Computed values

According to PET-MAD-S 1.6 (machine-learned potential), lithium zinc phosphide (LiZnP) (F-43m, no. 216) has an average volume per atom of 15.5 Å3/atom. In the lab, it shows a volume of 16.08 Å³/atom (diffraction). At the DFT-PBE level, a P atom occupying a N lattice site in zinc blende gallium nitride (F-43m, no. 216) (sublattice concentration 1/16) (remark: doubtful: it includes the strain energy of another functional's geometry) shows an energy of substitution of 1.60 eV. At the DFT (LDA) level, Ni4HfAsP (Cmmm, no. 65) (remark: doubtful: it includes the strain energy of another functional's geometry) shows an E_form of -0.71 eV/atom. According to DFT-PBEsol, the (10-11) facet of LaAu2 intermetallic (P6/mmm, no. 191) (8.1 Å thick) has a surface formation energy of 0.84 J/m2. According to DFT (LDA), a Cl atom occupying a S lattice site (site 3 of 3) in Mo3WS3Te5 (P1, no. 1) (sublattice concentration 1/6) has a theoretical maximum gap around the Fermi energy of 0.340 eV and a theoretical ε(lowest unoccupied) − ε(highest occupied) of 0.000 eV. At the PBE+D3(BJ) level, a sheet of VSnS4 (vanadium tin sulfide) (P2/m, no. 10) (2L) shows a cleavage energy of 0.43 J/m2. According to rVV10, a neutral W vacancy in 2H-WSe2 (P63/mmc) (24-atom cell, W-rich) has an E_form of 4.07 eV. At the rVV10 level, BiSnSbS4 (R3m, no. 160) shows a theoretical smallest direct gap of 0.490 eV. According to PBE0@PBE, a sheet of PbCdTe2 (R3m) (2 layers) has a theoretical smallest direct gap of 2.022 eV. At the DFT (r2SCAN) level, In substituting for Ag in CaAgGe (P-62m) (16.7% In) shows a density of states within about 0.4 eV of the Fermi energy of 0.426 states/eV per atom. At the HSE06@PBE level, the (11-20) surface of MgBeO2 (P3m1) (10.5 Å film) shows an ionization potential of 6.58 eV. According to DFT (LDA), Ti5W3Si6Ge2 (Pmm2, no. 25) has a density of states within about 0.4 eV of the Fermi energy of 0.524 states/eV per atom. At the DFT (r2SCAN) level, Sn substituting for Sb in CsSbO3 (Pm-3m) (12.5% Sn) shows a theoretical ε(lowest unoccupied) − ε(highest occupied) of 0.000 eV. According to vdW-DF-cx, Hf2IrPtSi2 (hafnium iridium platinum silicide) (Pmc21, no. 26) has a density of states within about 0.4 eV of the Fermi energy of 0.475 states/eV per atom. At the DFT-PBEsol level, the (110) facet of AuCu2Sn intermetallic (Cmcm, no. 63) (10.0 Å thick) (remark: doubtful) shows a density of states within about 0.2 eV of the Fermi energy of 0.371 states/eV per atom. At the DFT-PBE level, MgZnO2 (magnesium zinc oxide) (Pmc21, no. 26) shows a bulk elastic modulus of 122 GPa. At the DFT-PBEsol level, Ru6La2Si3Ge (P-6m2, no. 187) shows a density of states within about 0.4 eV of the Fermi energy of 0.860 states/eV per atom. According to DFT-PBEsol, the (110) facet of zinc blende copper(I) bromide (7.9 Å thick) has an ionization potential of 5.33 eV. According to DFT-PBEsol, the (001) facet of Nb3Au2 intermetallic (I4/mmm, no. 139) (15.1 Å thick) has an avg. NN distance r_NN of 2.817 angstrom, a distance between the top and bottom atomic planes of the slab of 13.58 angstrom and a closest atom–atom distance of 2.807 angstrom. At the MACE-MPA-0 (machine-learned potential) level, a Se atom occupying a Bi lattice site in Zr2Rh2BiSb (zirconium rhodium bismuth antimonide) (R3m, no. 160) (sublattice concentration 1/4) shows an energy of substitution of 0.28 eV. At the rev-vdW-DF2 level, a (010) film of PbGeO4 (~10 Å thick ({110} of the parent tetragonal lattice)) shows an ionization potential of 7.32 eV. According to rev-vdW-DF2, a sheet of SnGeSe2 (Pmc21, no. 26) (4L) has an avg. NN distance r_NN of 2.643 angstrom, a distance between the outermost atomic planes of 19.77 angstrom and an average spacing between adjacent layers of 5.646 angstrom. At the PET-MAD-S 1.6 (machine-learned potential) level, WMo3N4 (P-3m1) shows a c44 of 165.1 GPa. At the hybrid DFT (HSE06) level, W3MoSe8 (tungsten molybdenum selenide) (Pmm2, no. 25) shows a theoretical maximum gap around the Fermi energy of 1.294 eV and a theoretical ε(lowest unoccupied) − ε(highest occupied) of 1.294 eV.